crystal & symmetry & system & theory & remark & result & lab value \\
\hline
ScInSb2Te6 & Imm2 & - & optB86b-vdW & - & calculated band gap 0.00 eV & - \\
yttrium scandium vanadium oxide YScV2O8 & No. 82 & - & PBEsol & - & static dielectric constant 21.3 & - \\
Au2Sb & Fm-3m & - & HSE06 & - & calculated band gap 0.00 eV & - \\
At2HLa & No. 194 & - & DSH & - & calculated smallest direct gap 4.255 eV & - \\
yttrium lead bismuth oxide YPb2BiO6 & No. 12 & - & HSE06 & - & calculated band gap 2.64 eV & - \\
HfPt2S2Se4 & No. 8 & - & r²SCAN+D3(BJ) & - & density 7.998 g/cm³; mean distance to the nearest neighbour 2.482 Å; lattice constant a 18.40 Å; lattice constant b 3.670 Å; lattice constant c 5.833 Å; β of the conventional cell 91.09 ° & - \\
ZrCoAs & F-43m & +2.4% biaxial strain in the (001) plane, other dimensions held & HSE06 & without LO-TO splitting & highest zone-center phonon frequency 242 cm-1 & - \\
delafossite copper aluminum dioxide & No. 166 & -1% biaxial strain parallel to (11-20) & r²SCAN & - & volume 9.8 Å³/atom & unstrained CuAlO2 (R-3m): volume 10.04 Å³/atom (diffraction) \\